Computed values

[r²SCAN] tetragonal Sr-Pb-Bi compound SrPb2Bi (P4/mmm), (110)-plane biaxial strain: -0.8%: cell volume per atom = 31.5 A^3/atom
[PBEsol+D3] rhombohedral KLaS2 (potassium lanthanum sulfide) (R-3m), [1-100] axis strained uniaxially by +1.5%: cell volume per atom = 28.1 A^3/atom [measured: unstrained KLaS2 (R-3m): volume = 28.79 Å³/atom (300 K, diffraction)]
[MACE-MPA-0 (machine-learned potential)] hexagonal La-Cu-Sn compound LaCu2Sn3 (P6/mmm): cell volume per atom = 23.1 A^3/atom
[GGA-PBEsol] cubic Mn-Co-Ni-In compound MnCoNiIn (F-43m): cell volume per atom = 13.1 A^3/atom
[LDA] tetragonal Cd2SiS4 (I-42m), [100] axis strained uniaxially by +2%: cell volume per atom = 23.2 A^3/atom
[LDA] tetragonal Ru-In compound RuIn2 (P4/mmm): cell volume per atom = 20.2 A^3/atom
[PET-OMat-S (machine-learned potential)] Sr2Ni2Ru2Si3Ge (C2), +1.5% biaxial strain in the (001) plane: cell volume per atom = 18.3 A^3/atom
[r²SCAN+D3(BJ)] trigonal Nb-Ru compound Nb2Ru (P-3m1), under 6 GPa pressure: cell volume per atom = 15.7 A^3/atom
[r²SCAN] Ba6Sr2MgCa3 (Imm2), +0.75% uniaxial strain along [100]: cell volume per atom = 52.9 A^3/atom
[WC] rhombohedral Cs3Li3As2 (cesium lithium arsenide) (R-3m): cell volume per atom = 32.6 A^3/atom
[GGA-PBEsol] Ti2Ni3 (C2/m): cell volume per atom = 12.3 A^3/atom
[HSE] monoclinic Cr6Al2GaC3 (chromium aluminum gallium carbide) (C2/m) (remark: doubtful): cell volume per atom = 12.7 A^3/atom
[r²SCAN+D3(BJ)] orthorhombic N (Immm), under 6 GPa pressure: cell volume per atom = 13.2 A^3/atom
[HSE12s+SOC] Cu2GeSeTe2 (Cm): cell volume per atom = 25.4 A^3/atom
[PET-OMAD-S (machine-learned potential)] monoclinic GaBAl4N6 (Cm): cell volume per atom = 9.8 A^3/atom
[HSE] orthorhombic Ca2SnSe4 (calcium tin selenide) (Pbam): cell volume per atom = 26.2 A^3/atom
[Stillinger-Weber (force field)] tetragonal Zn4S3Se (P-4m2): cell volume per atom = 20.6 A^3/atom
[r²SCAN+rVV10] CaLaPt2As2 (P-3m1): cell volume per atom = 21.7 A^3/atom
[OFR2] orthorhombic Hf-Zr-Pd compound HfZr3Pd8 (Immm): cell volume per atom = 16.8 A^3/atom
[r²SCAN] cubic Ti-Ni-Cu-Al compound TiNiCuAl (F-43m), (001)-plane biaxial strain: +1%: cell volume per atom = 13.0 A^3/atom
[rVV10] trigonal SnIn4S7 (tin indium sulfide) (P-3m1): cell volume per atom = 23.5 A^3/atom
[GGA-PBEsol] In7Pb2 (P-31m): cell volume per atom = 26.7 A^3/atom
[r²SCAN+D3(BJ)] monoclinic Lu6P3TeSe2 (C2/m): cell volume per atom = 22.1 A^3/atom
[PET-OMat-S (machine-learned potential)] hexagonal Ta2MoN3 (tantalum molybdenum nitride) (P-62c): cell volume per atom = 11.3 A^3/atom
[PET-OMat-S (machine-learned potential)] orthorhombic Mo2Sn3Ge (molybdenum tin germanide) (Fmm2): cell volume per atom = 20.1 A^3/atom
[HISS] trigonal FrRbAg2Te2 (francium rubidium silver telluride) (P-3m1): cell volume per atom = 37.0 A^3/atom
[GGA-PBEsol] tetragonal Sr-Y-Ag compound SrYAg2 (P4/mmm): cell volume per atom = 25.6 A^3/atom
[r²SCAN] Hg2Zn5S5Te2 (R3m): cell volume per atom = 23.9 A^3/atom
[r²SCAN+D3(BJ)] CdZn4Se5 (R3m), -0.75% biaxial strain in the (0001) plane: cell volume per atom = 23.3 A^3/atom
[LDA] trigonal CaMg2SbAs (P3m1): cell volume per atom = 24.4 A^3/atom
[GGA-PBEsol] trigonal SrNi2As2 (strontium nickel arsenide) (P-3m1): cell volume per atom = 18.7 A^3/atom
[r²SCAN+D3(BJ)] tetragonal RbCsZnO2 (rubidium cesium zinc oxide) (I4mm): cell volume per atom = 24.5 A^3/atom